Calculated properties

Task: estimate the HSE06 hybrid DFT result for Al$_{2}$GaN$_{4}$Y (Pmm2).
Answer: theoretical smallest direct gap 3.650 eV

Q: What does r2SCAN+rVV10 give for InAl4SbAs4 (R3m) (-1% biaxial strain in the (11-20) plane)?
A: The theoretical smallest direct gap is 1.064 eV.

Task: estimate the DSH result for germanium ditelluride (Fdd2).
Answer: theoretical smallest direct gap 1.584 eV

Task: estimate the SCAN0 result for bct Si (I4/mmm) (-0.75% uniaxial strain along [001]).
Answer: theoretical smallest direct gap 1.911 eV
When unstrained Si (diamond structure, Fd-3m) is measured, the smallest direct gap is 3.35 eV (at Gamma point).

Q: What does B3LYP give for ordered HgBeS$_{0.5}$Se$_{1.5}$ (P3m1)?
A: The theoretical smallest direct gap is 1.273 eV.

Task: estimate the HSE06 hybrid DFT result for Ga$_{2}$GeSe (I$\bar{4}$2d) (at 4 gigapascals).
Answer: theoretical smallest direct gap 1.506 eV

Q: What does DD-RSH-CAM+SOC give for S$_{3}$Se$_{3}$SnW$_{2}$ (Cm)?
A: The theoretical smallest direct gap is 0.682 eV.

Q: What does SCAN+rVV10 give for TlAuI2 (C2/m) (+1% uniaxial strain along [001])?
A: The theoretical smallest direct gap is 2.183 eV.

Q: What does B1WC give for 3R beta-CCuNS?
A: The theoretical smallest direct gap is 3.700 eV.
Experimentally, CCuNS (rhombohedral beta-CCuNS, R3m) has a smallest direct gap of 3.84 eV (film, UV-vis absorption).

Task: estimate the B3PW91 result for ordered Cd$_{0.25}$Zn$_{0.25}$Hg$_{0.5}$S$_{0.25}$Te$_{0.75}$ (Amm2) ((001) biaxial strain, ε = -2.4%).
Answer: theoretical smallest direct gap 0.973 eV

Q: What does HSE06 hybrid DFT give for scheelite SrWO4 (I41/a) (-1.5% uniaxial strain along [110])?
A: The theoretical smallest direct gap is 6.052 eV.

Q: What does GLLB-SC give for zinc-blende boron arsenide ((110) biaxial strain, ε = +1%)?
A: The theoretical smallest direct gap is 3.639 eV.
Measurements on unstrained BAs (zinc blende, F-43m) find a smallest direct gap of 4.12 eV (300 K, spectroscopic ellipsometry).

Q: What does HSE06 hybrid DFT give for Ca$_{4}$GeTe$_{5}$ (I4)?
A: The theoretical smallest direct gap is 2.615 eV and the hole mass (harmonic mean over directions) is 0.660 m_e.

Task: estimate the RS-DDH result for scandium(III) sulfide (C2/m).
Answer: theoretical smallest direct gap 2.550 eV
Measurements on Sc2S3 (Fddd) find a band gap of 2.78 eV.

Q: What does N12-SX give for GaO$_{3}$Sb (Pcca)?
A: The theoretical smallest direct gap is 2.975 eV.

Q: What does DFT (PBEsol) give for AlGa$_{2}$PSb$_{2}$ (I$\bar{4}$m2)?
A: The theoretical smallest direct gap is 0.521 eV.

Q: What does PBEsol+SOC give for CsH$_{2}$N (P1)?
A: The theoretical smallest direct gap is 1.965 eV.

Q: What does HSE06 hybrid DFT give for Al$_{2}$As$_{2}$InSb (P3m1)?
A: The theoretical smallest direct gap is 1.028 eV.

Task: estimate the HSE06 hybrid DFT result for ordered SrZn$_{0.5}$Cd$_{0.5}$OSe (Cm).
Answer: theoretical smallest direct gap 2.760 eV and hole mass (harmonic mean over directions) 0.468 m_e

Task: estimate the MVS result for Ag2InBS4 (I-4).
Answer: theoretical smallest direct gap 2.218 eV

Task: estimate the CAM-B3LYP result for ordered In$_{0.5}$Ga$_{0.5}$P$_{0.25}$As$_{0.75}$ (P3m1).
Answer: theoretical smallest direct gap 2.730 eV

Task: estimate the DFT (PBEsol) result for B20 RuGe (P213) (+2% uniaxial strain along [111], other dimensions held) (remark: doubtful: the gap is so narrow that the bands may be crossed or inverted).
Answer: theoretical smallest direct gap 0.218 eV
In the lab, unstrained RuGe (B20 cubic, P213) shows a band gap of 0.15 eV (ceramic, electrical resistivity).

Task: estimate the HSEsol result for Ga$_{7}$PSb$_{6}$ (I$\bar{4}$m2) (same cell size and shape as Al$_{7}$PSb$_{6}$).
Answer: theoretical smallest direct gap 0.592 eV

Task: estimate the HSE06 hybrid DFT result for K2NaPO4 (I-4) (on the lattice of K2NaSbO4).
Answer: theoretical smallest direct gap 5.044 eV